DFT results

tetragonal NbSiSb [No. 129]
functional: r2SCAN
atomic volume: 18.3 Å3/atom

CsNiF5 [Immm]
functional: r2SCAN+rVV10
atomic volume: 15.3 Å3/atom

monoclinic ZnBeSe2 [No. 8]
functional: HSE06
atomic volume: 20.0 Å3/atom

Ruddlesden–Popper Sr3Ti2O7 [No. 139]
functional: r2SCAN+rVV10
atomic volume: 12.8 Å3/atom
lab value: volume = 12.92 Å³/atom (diffraction)

cubic AuZnIn [No. 216]
functional: r2SCAN
atomic volume: 20.8 Å3/atom

trigonal Hf2NCl2 [No. 164]
functional: r2SCAN+rVV10
atomic volume: 17.3 Å3/atom

PdCu3H [Pm-3m]
functional: r2SCAN
atomic volume: 10.4 Å3/atom

LuAlSi [P-6m2]
functional: r2SCAN
atomic volume: 18.8 Å3/atom

monoclinic SiO2 [No. 14]
functional: r2SCAN+rVV10
atomic volume: 13.5 Å3/atom
lab value: SiO2 (P3121): volume = 12.62 Å³/atom (diffraction)

monoclinic Ca2ThN4 [No. 12]
functional: PBEsol
atomic volume: 14.6 Å3/atom

hexagonal Na4AgAuBi2 [No. 187]
functional: r2SCAN+rVV10
atomic volume: 26.2 Å3/atom

KSi4(SeH)3Se7 [P-1]
functional: r2SCAN+rVV10
atomic volume: 25.3 Å3/atom